Computed values

compound; symmetry; system; measured; functional; remark; result
Zn8S7Te; P3m1; Ga substituting for Zn (site 6 of 8), 12.5% Ga; -; DFT (PBEsol); doubtful; "lattice parameter a 3.917 Å; unit cell dimension c 24.96 Å; average nearest-neighbor distance at the 4-coordinate dopant site 2.360 Å; change in cell volume per atom 2.433 %"
RuVO4; Cmmm; (010) surface, 9.9 Å film; -; DFT (LDA); -; average DOS within approximately ±0.2 eV of the Fermi level 0.681 states/eV per atom
body-centered cubic molybdenum; -; Mo_i[0] defect, supercell size: 32 atoms; -; DFT (PBEsol); -; average DOS within approximately ±0.4 eV of the Fermi level 0.681 states/eV per atom
In7SnSb6As2; Cm; far pair; -; DFT (PBE); -; d_min(Sn–Sn) 6.551 Å
Hf5NbC6; P-3m1; Ta substituting for Nb, 1 in 4; -; DFT (r2SCAN); -; "lattice parameter a 3.260 Å; unit cell dimension c 15.98 Å; average nearest-neighbor distance at the 6-coordinate dopant site 2.258 Å; change in cell volume per atom -0.064 %"
YAuS2(11-20); P3m1, No. 156; d_slab = 11.0 Å; -; revPBE; -; E_vac − E_VBM 3.99 eV
ordered Hf0.5Ti0.5O2(001); P2/c, No. 13; d_slab = 10.2 Å; -; RPBE; -; CBM depth below vacuum 3.64 eV
NbTaLi2O6; R-3, No. 148; -; -; DFT (PBE); -; effective mass of electrons 0.63 m₀
PbMgLi2; Fm-3m, No. 225; V_Mg[0] defect, 32-site supercell, all Δμ = 0 relative to the elemental phases; -; MACE-MPA-0 (machine-learned potential); -; defect formation enthalpy ΔHf 0.22 eV
ZrSiC2; R3m; (11-20) surface, 8.2 Å film; -; DFT (LDA); -; calculated energy gap 0.72 eV
AlB3N3P(010); Cm, No. 8; d_slab = 4.2 Å; -; DFT (PBEsol); -; "average nearest-neighbor distance 1.556 Å; slab thickness d between the centres of the outermost atoms 3.481 Å; closest atom–atom distance 1.420 Å"
zinc-blende AlAs; F-43m; (110) surface, 16.1 Å film; AlAs (F-43m): ionisation energy = 6 eV; DFT (r2SCAN); -; E_vac − E_VBM 5.61 eV
AgKBr2(10-10); P-3m1, No. 164; d_slab = 14.7 Å; -; DFT (r2SCAN); -; γ_surf 0.17 J/m^2
scandium chromite; R3c, No. 161; Sc_Cr[0] defect, supercell size: 40 atoms; -; DFT (PBE); -; "mean outward displacement of first-shell atoms from the defect site 0.066 Å; maximum host-atom displacement 0.083 Å"
face-centered cubic elemental ruthenium(111); -; d_slab = 6.6 Å; -; DFT (PBE); -; "average nearest-neighbor distance 2.627 Å; slab thickness d between the centres of the outermost atoms 4.235 Å; closest atom–atom distance 2.627 Å"
GaAlInP3; P3m1; (11-20) surface, 4.0 Å film; -; SevenNet-l3i5 (machine-learned potential); -; γ_surf 0.56 J/m^2
WHfN2; P-6m2, No. 187; -; -; DFT (PBE); -; average DOS within approximately ±0.4 eV of the Fermi level 0.179 states/eV per atom
W2VSi6(010); C2/m, No. 12; d_slab = 6.7 Å; -; r2SCAN+SOC; doubtful: it includes the strain energy of another functional's geometry; γ_surf 2.35 J/m^2
SnGeSi4; P3m1, No. 156; -; -; DFT (PBE); -; Debye temperature from elastic constants 423.8 K
barium silicide; I41/amd, No. 141; -; -; DFT (PBEsol); -; average DOS within approximately ±0.4 eV of the Fermi level 0.318 states/eV per atom
TiWCS; P-6m2; neutral W vacancy, 32-atom cell; -; DFT (PBEsol); -; "mean outward displacement of first-shell atoms from the defect site -0.035 Å; maximum host-atom displacement 0.144 Å"
Al6GaBP8; P-42m, No. 111; V_P[0] defect (next to 3 Al and 1 Ga), 32-site supercell, all Δμ = 0 relative to the elemental phases; -; MACE-MPA-0 (machine-learned potential); -; defect formation enthalpy ΔHf 3.00 eV
HfTiCN; R3m, No. 160; N_i[0] defect, supercell size: 28 atoms; -; DFT (PBE); -; average DOS within approximately ±0.4 eV of the Fermi level 0.274 states/eV per atom
Mo3TiS4Se4; Pmm2, No. 25; -; -; r2SCAN+rVV10; -; average DOS within approximately ±0.4 eV of the Fermi level 0.291 states/eV per atom
Rh; Fm-3m; (110) surface, 8.0 Å film; work function = 4.8 eV ((110) face); DFT (PBEsol); -; work function φ 4.59 eV
dibismuth tritelluride; R-3m, No. 166; -; formation enthalpy = -0.162 eV/atom; DFT (PBE); doubtful: it includes the strain energy of another functional's geometry; enthalpy of formation -0.22 eV atom⁻¹
CrWN2; I4mm, No. 107; -; -; DFT (LDA); doubtful: it includes the strain energy of another functional's geometry; enthalpy of formation -0.55 eV atom⁻¹
NiCoSi2; Pmc21, No. 26; -; -; SevenNet-l3i5 (machine-learned potential); -; enthalpy of formation -0.54 eV atom⁻¹
Hf3Se5S; P31m; sheet, 2 layers; -; r2SCAN+D3(BJ); -; E_vac − E_VBM 6.00 eV
GaIn3Se3S; Pm, No. 6; -; -; PBE+D3(BJ); -; calculated energy gap 0.44 eV
Ga4In2SeS5; -; two-dimensional (2D) nanosheet; -; DFT (LDA); doubtful; E_vac − E_VBM 6.21 eV
HfZrSeO5; -; sheet; -; DFT (LDA); -; calculated energy gap 0.75 eV